First-principles data

Calculations on Cr₂HF (P-4m2) (under 6 GPa) with DFT-PBE (remark: not the ground state) yield a magnetization M of 0.99 μB/atom.

Calculations on NiAuO₂ (P6₃/mmc) (+1.5% strain applied along the [1-100] axis) with DFT-PBEsol yield a magnetization M of 0.20 μB/atom.

With PBEsol+U, we obtain for VTi₃O₈ (C222) a magnetization M of 0.08 μB/atom.

Calculations on AuRuMoCo (F-43m) (under 2 GPa) with DFT-PBE yield a magnetization M of 0.51 μB/atom.

With DFT-r2SCAN, we obtain for L12 FeNi₃ (fixed Ni₃Al cell) a magnetization M of 1.32 μB/atom. When unstrained FeNi3 (Pm-3m) is measured, the saturation moment per atom is 1.183 μB (magnetic induction).

With DFT-PBE, we obtain for LaTiO3 (P3m1) (on the lattice of LaYO3) a magnetization M of 0.20 μB/atom. Experimentally, unstrained LaTiO3 (phase not stated) has a saturation moment per atom of 0.0014 μB (4.2 K, weak ferromagnet).

Calculations on VZr₂N₃ (C2/m) with DFT-PBEsol yield a magnetization M of 0.00 μB/atom.

Calculations on CrRh3 (Pm-3m) with DFT-r2SCAN yield a magnetization M of 0.48 μB/atom.

With AM05, we obtain for RuPdGe (P4/nmm) (+3% biaxial strain in the (001) plane, other dimensions held) a magnetization M of 0.13 μB/atom.

With DFT-PBE, we obtain for Cd2MnSiO6 (Fm-3m) (remark: not the ground state) a magnetization M of 0.30 μB/atom.

Calculations on IrMn (P4/mmm) (+1.2% biaxial strain in the (001) plane) with DFT (LDA) yield a magnetization M of 0.00 μB/atom.

With DFT-PBEsol, we obtain for VS (Cmcm) (on the lattice of VSe) a magnetization M of 0.00 μB/atom.